DFT results

ordered Ge0.5Si0.5O2 [Cmmm] by PBE+D3(BJ) (remark: doubtful: it includes the strain energy of another functional's geometry) => formation energy -2.19 eV per atom
Ti3Ta3Al2C4 [P3m1] by PBEsol => formation energy -0.75 eV per atom
Pb3ZrHfSnO9 [Pm] by SCAN (remark: doubtful: it includes the strain energy of another functional's geometry) => formation energy -2.43 eV per atom
KLiTaNbO6 [C2] by r2SCAN (remark: doubtful: it includes the strain energy of another functional's geometry) => formation energy -2.82 eV per atom
indium(III) phosphide [P4/nmm] by MACE-MPA-0 (machine-learned potential) (remark: doubtful: it includes the strain energy of another functional's geometry) => formation energy 0.16 eV per atom; vs measured: InP (F-43m): formation enthalpy = -75 kJ/mol (298 K, thermochemical tables)
ordered Sn0.2Si0.8C [R3m] by MACE-MPA-0+D3(BJ) (machine-learned potential) => formation energy -0.03 eV per atom
Ba2ZrTiO6 [P4mm] by PBE => formation energy -3.20 eV per atom
epsilon-Au3In by PET-MAD-S 1.6 (machine-learned potential) => formation energy -0.13 eV per atom
Ga6As3PN2 [P1] by PET-OMat-S (machine-learned potential) => formation energy -0.30 eV per atom
GaSc2AlO6 [R3] by PBE => formation energy -2.93 eV per atom
InGaO3 [R3c] by PBE (remark: doubtful: it includes the strain energy of another functional's geometry) => formation energy -1.64 eV per atom
tantala [Cmmm] by r2SCAN => formation energy -3.10 eV per atom; vs measured: Ta2O5 (phase not stated): formation enthalpy = -486 kcal/mol (298 K)
Pb2LaNbS3O3 [Pmm2] by MACE-MPA-0 (machine-learned potential) => formation energy -1.63 eV per atom
layered hexagonal scandium mononitride by LDA => formation energy -2.41 eV per atom; vs measured: ScN (Fm-3m): formation enthalpy = -75 kcal/mol (298 K)
PdSn4 [Ccce] by LDA => formation energy -0.26 eV per atom; vs measured: formation enthalpy = -135 kJ/mol
InAlTe3 [Cm], two-dimensional crystal, layer number N = 1 by PBE+D3(BJ) => formation energy -0.20 eV per atom
In2GaAsP2 [Cc] by r2SCAN (remark: doubtful: it includes the strain energy of another functional's geometry) => formation energy -0.41 eV per atom
SnPtSe4 [C2/c] by PBE+D3(BJ) => formation energy -0.39 eV per atom
In2Al3AsSb4 [R3m] by PBE+D3(BJ) (remark: doubtful: it includes the strain energy of another functional's geometry) => formation energy -0.05 eV per atom
niobium diselenide [P63/mmc], two-dimensional crystal, layer number N = 1 by PBE+D3(BJ) => formation energy -0.73 eV per atom
W3S3TeSe2 [Cm], two-dimensional crystal, layer number N = 1 by PET-OMAD-S+D3(BJ) (machine-learned potential) => formation energy -0.52 eV per atom
chalcopyrite BeSiAs2 [I-42d] by PBE => formation energy -0.21 eV per atom
Cu3TaSe2S2 [Cmm2] by r2SCAN (remark: doubtful: it includes the strain energy of another functional's geometry) => formation energy -0.67 eV per atom
YAl4N5 [I4/m] by SevenNet-0 (machine-learned potential) => formation energy -1.13 eV per atom